{"compound": "ordered Sc0.5In0.5N", "space_group": "C2", "system": "Sn substituting for Sc (SnSc) (site 1 of 3), substituted fraction x = 1/9", "method": "DFT-PBE", "remark": "doubtful", "average distance from the dopant site to its 6 nearest neighbors [Å]": 2.307}
{"compound": "BaPtSb", "space_group": "P-6m2", "system": "(11-20) surface, 11.5 Å film", "method": "DFT-PBE", "work function φ [eV]": 3.52}
{"compound": "Ga3AlN2P2", "space_group": "P3m1", "system": "C substituting for N (CN) (next to 1 Al and 3 Ga), substituted fraction x = 1/8", "method": "DFT-PBEsol", "unit-cell edge length a [Å]": 3.474, "c lattice constant [Å]": 11.80, "average distance from the dopant site to its 4 nearest neighbors [Å]": 2.009, "relative change in mean atomic volume [%]": -0.329}
{"compound": "SnGe4C", "space_group": "P3m1", "method": "PET-MAD-S 1.6 (machine-learned potential)", "shear modulus (VRH average) [GPa]": 33.71, "Hill-averaged Young's modulus [GPa]": 86.94, "stiffness matrix element C11 [GPa]": 102.7, "stiffness matrix element C12 [GPa]": 44.01, "stiffness matrix element C13 [GPa]": 45.36, "stiffness matrix element C33 [GPa]": 154.5}
{"compound": "Al2PAs", "space_group": "R3m", "system": "(11-20) surface, 7.9 Å film", "method": "DFT (LDA)", "computed direct band gap [eV]": 1.466}
{"compound": "WPb2", "space_group": "P6_222", "system": "(0001) slab, film thickness 5.1 Å", "method": "optB86b-vdW", "density of states within about 0.2 eV of the Fermi energy [states/eV per atom]": 1.063}
{"compound": "SnSi2Ge3", "space_group": "I-4m2", "system": "(100) surface, 6.1 Å film, hydrogen-capped", "method": "DFT-PBE", "electron affinity [eV]": 3.49}
{"compound": "SrCa3Hf2Sn2O12", "space_group": "P-4", "method": "DFT-PBEsol", "remark": "doubtful: the cell and its end members may not have kept one structure", "mixing enthalpy with respect to I4/m Sr2HfSnO6 and I4/m Ca2HfSnO6 [meV atom⁻¹]": 2.718}
{"compound": "ordered Sc0.8Al0.2N", "space_group": "C2/m", "system": "(100) slab, film thickness 18.0 Å", "method": "DFT-PBEsol", "⟨dNN⟩ [Å]": 2.104, "distance between the top and bottom atomic planes of the slab [Å]": 16.70, "minimum nearest-neighbour distance [Å]": 1.877}
{"compound": "ordered Sn0.5Ge0.5O2", "space_group": "P2_1/c", "system": "(001) slab, film thickness 9.8 Å", "method": "PBE+D3(BJ)", "electron affinity [eV]": 6.63}
{"compound": "Mg", "space_group": "Im-3m", "method": "r2SCAN+D3(BJ)", "bulk modulus B0 [GPa]": 41, "expt.": "Mg (P63/mmc): bulk modulus 35.6 GPa (isothermal)"}
{"compound": "SiMoN2H4", "space_group": "Amm2", "system": "two-dimensional crystal, thickness 1 layer", "method": "rev-vdW-DF2", "cleaving energy [J/m^2]": 0.23}
{"compound": "ordered Ga0.5Al0.5N", "system": "film with its surfaces parallel to the (11-20) planes, ≈8 Å thick, Al → In substitution at the outermost Al sites", "method": "PW91", "electron affinity [eV]": 4.05}
{"compound": "HfZr2Si3O12", "space_group": "P2", "method": "revPBE", "remark": "doubtful: it includes the strain energy of another functional's geometry", "formation enthalpy [eV per atom]": -2.82}
{"compound": "Fe2O3", "space_group": "R-3c", "method": "SevenNet-l3i5 (machine-learned potential)", "average volume per atom [A^3/atom]": 9.9, "expt.": "Fe2O3 (C2/c): volume 10.07 Å³/atom (293 K, diffraction)"}
{"compound": "Sc4AlInN6", "space_group": "C2", "system": "Si substituting for N (SiN) (site 1 of 3), substituted fraction x = 1/24", "method": "DFT (LDA)", "remark": "doubtful", "total spin moment per cell [Bohr magnetons]": 0.082, "maximum site-projected spin moment [Bohr magnetons]": 0.031}
{"compound": "ordered Mg0.5Zn0.5O", "space_group": "R-3m", "system": "(10-10) slab, film thickness 4.4 Å", "method": "MACE-MPA-0+D3(BJ) (machine-learned potential)", "surface energy per unit area [J/m^2]": 2.30}
{"compound": "IrNiGe2", "space_group": "Pmn2_1", "system": "(100) slab, film thickness 7.3 Å", "method": "DFT-PBE", "⟨dNN⟩ [Å]": 2.401, "distance between the top and bottom atomic planes of the slab [Å]": 5.597, "minimum nearest-neighbour distance [Å]": 2.357}
{"compound": "MnP-type NiSi", "system": "(110) slab, film thickness 8.4 Å", "method": "DFT-PBE", "density of states within about 0.2 eV of the Fermi energy [states/eV per atom]": 0.342}
{"compound": "InGa4P5", "space_group": "R3m", "system": "(11-20) surface, 5.9 Å film", "method": "LAK", "electron affinity [eV]": 4.80}
{"compound": "PtSeTe", "space_group": "P3m1", "system": "Sb substituting for Pt (SbPt), substituted fraction x = 1/9", "method": "DFT-PBE", "density of states within about 0.4 eV of the Fermi energy [states/eV per atom]": 0.347}
{"compound": "Sc2In3Al2N7", "space_group": "R3m", "method": "PET-OMAD-S+D3(BJ) (machine-learned potential)", "bulk modulus B0 [GPa]": 214}
{"compound": "ordered AlP0.6As0.4", "space_group": "Imm2", "system": "(100) slab, film thickness 5.9 Å", "method": "DFT-PBE", "⟨dNN⟩ [Å]": 2.380, "distance between the top and bottom atomic planes of the slab [Å]": 4.484, "minimum nearest-neighbour distance [Å]": 2.336}
{"compound": "BaSi", "space_group": "Cmcm", "system": "(001) surface, 4.1 Å film", "method": "DFT-PBEsol", "⟨dNN⟩ [Å]": 2.814, "distance between the top and bottom atomic planes of the slab [Å]": 2.544, "minimum nearest-neighbour distance [Å]": 2.292}
{"compound": "ordered Zn0.5Cd0.5Te", "space_group": "I-42d", "system": "(110) slab, film thickness 8.9 Å", "method": "PBE0@PBE", "electron affinity [eV]": 3.00}
{"compound": "zincblende AlP", "space_group": "F-43m", "system": "Ga substituting for Al (GaAl), substituted fraction x = 1/16", "method": "DFT (LDA)", "remark": "doubtful: it includes the strain energy of another functional's geometry", "substitution energy [eV]": 0.45}
{"compound": "BeZn2S2Se", "space_group": "P3m1", "system": "(11-20) slab, film thickness 7.5 Å", "method": "WC", "ionization potential (IP) [eV]": 5.98}
{"compound": "Cu3Se2", "space_group": "Cmm2", "system": "I substituting for Se (ISe) (8-fold site), substituted fraction x = 1/12", "method": "DFT (LDA)", "density of states within about 0.4 eV of the Fermi energy [states/eV per atom]": 0.447}
{"compound": "FeGe2TaO6", "space_group": "Fm-3m", "method": "DFT-PBE", "net magnetic moment μ [Bohr magnetons per atom]": 0.10}
{"compound": "Zr3Te2S", "space_group": "R32", "method": "DFT (r2SCAN)", "shear modulus (VRH average) [GPa]": 63.18, "Hill-averaged Young's modulus [GPa]": 158.9, "highest phonon frequency at q = 0 for the cell used in the calculation [cm⁻¹]": 253.9, "mixing enthalpy with respect to P-6m2 ZrTe and P-6m2 ZrS [meV atom⁻¹]": 117.4}
{"compound": "NiClI", "space_group": "R3m", "method": "DFT (LDA)", "remark": "without LO-TO splitting", "maximum zone-center phonon frequency (no LO-TO splitting) [cm⁻¹]": 233}
{"compound": "CSi3", "space_group": "Pm", "system": "neutral Si vacancy defect (VSi) (site 2 of 9), 24 atoms/cell", "method": "RPBE", "density of states within about 0.4 eV of the Fermi energy [states/eV per atom]": 0.186}